Cr3Si-type RhNb3
functional: vdW-DF3-opt1
cell volume per atom: 16.8 Å3/atom
measured: volume 16.73 Å³/atom (diffraction)

W2B (space group I4/mcm), +0.75% biaxial strain in the (110) plane
functional: PET-OMAD-S (machine-learned potential)
cell volume per atom: 12.3 Å3/atom
measured: unstrained W2B (I4/mcm): volume 12.26 Å³/atom (diffraction)